DFT results

formula & symmetry & case & functional & remark & result & measured \\
\hline
C13H11Br2N2Sb & Cm & +1% biaxial strain in the (001) plane & r²SCAN & - & a-axis length 8.094 Å; b lattice parameter 16.75 Å; unit-cell edge length c 5.682 Å; density ρ 2.072 g/cm3; average nearest-neighbor distance 1.290 Å; shortest N–neighbor distance in the first coordination shell 1.327 Å & C13H11Br2N2Sb (Cm): a = 7.781, b = 16.546, c = 5.573 Å (single crystal, 120 K, single-crystal X-ray diffraction, on the paper's own axes) \\
Co1 Hf1 In1 Ti1 & P4mm, #99 & -2% uniaxial strain along [110] & PBEsol & - & a-axis length 2.931 Å; unit-cell edge length c 7.774 Å; density ρ 9.948 g/cm3; average nearest-neighbor distance 2.661 Å; shortest Co–neighbor distance in the first coordination shell 2.515 Å; longest Co–neighbour distance in the first coordination sphere 2.931 Å & - \\
ordered TiCoSi0.5Ge0.5 & Pmc21, #26 & Pmc21 order with 67% unlike pairs & r²SCAN & - & a-axis length 3.735 Å; b lattice parameter 13.78 Å; unit-cell edge length c 6.147 Å; density ρ 6.600 g/cm3; average nearest-neighbor distance 2.392 Å & - \\
Pb5 S6 Sn1 & P2/m, #10 & at 1.5 GPa & r²SCAN & - & a-axis length 7.228 Å; b lattice parameter 4.172 Å; unit-cell edge length c 10.22 Å; density ρ 7.260 g/cm3; average nearest-neighbor distance 2.934 Å; shortest S–neighbor distance in the first coordination shell 2.907 Å & - \\
S2 Sc4 Te1 & Cmcm, #63 & +0.5% biaxial strain in the (010) plane & r²SCAN & - & a-axis length 3.770 Å; b lattice parameter 12.17 Å; unit-cell edge length c 12.55 Å; density ρ 4.287 g/cm3; average nearest-neighbor distance 2.570 Å; shortest Sc–neighbor distance in the first coordination shell 2.491 Å & - \\
B2 Cr1 Ga1 O6 & R-3, #148 & spins parallel & PBEsol & - & a-axis length 4.582 Å; unit-cell edge length c 14.17 Å; density ρ 4.628 g/cm3; average nearest-neighbor distance 1.504 Å & - \\
Co2PtPd & P4/mmm & no spin & PBEsol & - & a-axis length 2.639 Å; unit-cell edge length c 14.27 Å; density ρ 14.01 g/cm3; average nearest-neighbor distance 2.577 Å & - \\
Co1 Hf3 S1 Se1 Ti3 & P-6, #174 & +0.8% biaxial strain in the (0001) plane & r²SCAN & - & a-axis length 7.089 Å; unit-cell edge length c 3.407 Å; density ρ 9.510 g/cm3; average nearest-neighbor distance 2.574 Å; shortest Se–neighbor distance in the first coordination shell 2.754 Å; longest Se–neighbour distance in the first coordination sphere 2.790 Å & - \\
Cu3 Zn4 & I4/mmm, #139 & +1.5% uniaxial strain along [110] & r²SCAN & - & a-axis length 3.001 Å; unit-cell edge length c 19.91 Å; density ρ 8.375 g/cm3; average nearest-neighbor distance 2.512 Å; shortest Cu–neighbor distance in the first coordination shell 2.500 Å; longest Cu–neighbour distance in the first coordination sphere 3.001 Å & - \\
Mo1 O6 Sr3 & P21/c, #14 & -1% biaxial strain in the (100) plane & r²SCAN & - & a-axis length 5.845 Å; b lattice parameter 6.018 Å; unit-cell edge length c 10.07 Å; density ρ 5.152 g/cm3; average nearest-neighbor distance 2.090 Å; shortest O–neighbor distance in the first coordination shell 1.920 Å & - \\
Mg1 Pd1 Pt4 Sb1 & P4/mmm, #123 & +1.5% biaxial strain in the (001) plane & r²SCAN & - & a-axis length 4.022 Å; unit-cell edge length c 7.404 Å; density ρ 14.32 g/cm3; average nearest-neighbor distance 2.709 Å; shortest Sb–neighbor distance in the first coordination shell 2.677 Å; longest Sb–neighbour distance in the first coordination sphere 2.677 Å & - \\
Ge3 O8 Pb1 & C2/m, #12 & - & r²SCAN & - & a-axis length 8.994 Å; b lattice parameter 6.047 Å; unit-cell edge length c 4.592 Å; density ρ 7.357 g/cm3; average nearest-neighbor distance 1.913 Å; lattice parameter β (conventional cell) 91.31 ° & - \\
Ca1 O6 Ra1 Sb1 Sc1 & F-43m, #216 & - & HSE06 & - & a-axis length 8.155 Å; density ρ 6.476 g/cm3; average nearest-neighbor distance 2.174 Å & - \\
wolframite-type scandium tantalate & - & - & HSE06 & - & a-axis length 4.808 Å; b lattice parameter 5.694 Å; unit-cell edge length c 5.116 Å; density ρ 6.876 g/cm3; average nearest-neighbor distance 1.953 Å; lattice parameter β (conventional cell) 91.48 ° & - \\
Cd5 O1 Te4 & I-4m2, #119 & at 1 GPa & r²SCAN & - & a-axis length 4.468 Å; unit-cell edge length c 29.62 Å; density ρ 6.115 g/cm3; average nearest-neighbor distance 2.654 Å; shortest Te–neighbor distance in the first coordination shell 2.798 Å; longest Te–neighbour distance in the first coordination sphere 2.825 Å & - \\
Co4 Cr3 Fe1 & I4/mmm, #139 & -3% biaxial strain in the (001) plane & PBEsol & doubtful & a-axis length 3.357 Å; unit-cell edge length c 14.31 Å; density ρ 9.222 g/cm3; average nearest-neighbor distance 2.373 Å; shortest Cr–neighbor distance in the first coordination shell 2.373 Å; longest Cr–neighbour distance in the first coordination sphere 2.478 Å & - \\
Ba1 Ir1 O6 Rh1 & P312, #149 & at 2 GPa & r²SCAN & - & a-axis length 5.274 Å; unit-cell edge length c 5.458 Å; density ρ 6.674 g/cm3; average nearest-neighbor distance 2.020 Å; shortest O–neighbor distance in the first coordination shell 1.938 Å; longest O–neighbour distance in the first coordination sphere 1.957 Å & - \\
SiSn & P4122 & - & r²SCAN & - & a-axis length 6.015 Å; unit-cell edge length c 5.960 Å; density ρ 4.522 g/cm3; average nearest-neighbor distance 2.522 Å; shortest Sn–neighbor distance in the first coordination shell 2.610 Å; longest Sn–neighbour distance in the first coordination sphere 2.752 Å & - \\
In3 S6 Sc1 & R-3, #148 & -0.5% biaxial strain in the (10-10) plane & r²SCAN & - & a-axis length 6.587 Å; unit-cell edge length c 35.16 Å; density ρ 4.410 g/cm3; average nearest-neighbor distance 2.556 Å; shortest Sc–neighbor distance in the first coordination shell 2.559 Å; longest Sc–neighbour distance in the first coordination sphere 2.616 Å & - \\
Cd1 Co1 Fe14 & Cmmm, #65 & - & r²SCAN & - & a-axis length 5.827 Å; b lattice parameter 8.256 Å; unit-cell edge length c 8.113 Å; density ρ 8.111 g/cm3; average nearest-neighbor distance 2.465 Å; shortest Fe–neighbor distance in the first coordination shell 2.402 Å & - \\
C10H10FeN4O10 & P-1, #2 & at 4.5 GPa & r2SCAN+rVV10 & - & a-axis length 4.483 Å; b lattice parameter 6.047 Å; unit-cell edge length c 11.83 Å; density ρ 2.337 g/cm3; average nearest-neighbor distance 1.173 Å; shortest N–neighbor distance in the first coordination shell 1.032 Å & C10H10FeN4O10 (P-1): a = 4.929, b = 6.426, c = 12.281 Å (single crystal, 298 K, single-crystal X-ray diffraction, on the paper's own axes) \\
Bi1 Ge1 Sb1 Te4 & Cm, #8 & - & r2SCAN+rVV10 & - & a-axis length 28.90 Å; b lattice parameter 4.264 Å; unit-cell edge length c 7.397 Å; density ρ 6.684 g/cm3; average nearest-neighbor distance 2.978 Å; lattice parameter β (conventional cell) 94.86 ° & - \\
C1 Cl3 F3 Ge1 & C2/m, #12 & +3% uniaxial strain along [100] & HSE06+D3 & - & a-axis length 12.51 Å; b lattice parameter 9.338 Å; unit-cell edge length c 6.394 Å; density ρ 2.208 g/cm3; average nearest-neighbor distance 1.713 Å; shortest F–neighbor distance in the first coordination shell 1.341 Å & - \\
Ge2 In4 La3 & C2/m, #12 & +1.5% biaxial strain in the (001) plane & r²SCAN & - & a-axis length 12.44 Å; b lattice parameter 4.607 Å; unit-cell edge length c 9.126 Å; density ρ 6.582 g/cm3; average nearest-neighbor distance 2.884 Å; shortest In–neighbor distance in the first coordination shell 2.714 Å & - \\